Benchmark for CsCl-type AgGd

### Lattice constant a
| source | value | notes |
|---|---|---|
| experiment | 3.653 Å | diffraction |
| experiment | 3.66 Å | diffraction |
| experiment | 3.64 Å | diffraction |
| experiment | 3.65 Å | CsCl type, 298 K |
| LDA | 3.565 Å | calculated |
| GGA-PBEsol | 3.609 Å | calculated |

### Volume
| source | value | notes |
|---|---|---|
| experiment | 24.37 Å³/atom | diffraction |
| LDA | 22.66 Å³/atom | calculated |
| LAK | 26.15 Å³/atom | calculated |
| MACE-MPA-0 (machine-learned potential) | 25.05 Å³/atom | calculated |
| PET-OMat-S (machine-learned potential) | 25.04 Å³/atom | calculated |
| GGA-PBEsol | 23.5 Å³/atom | calculated |
| r²SCAN | 24.28 Å³/atom | calculated |
| SevenNet-0 (machine-learned potential) | 24.97 Å³/atom | calculated |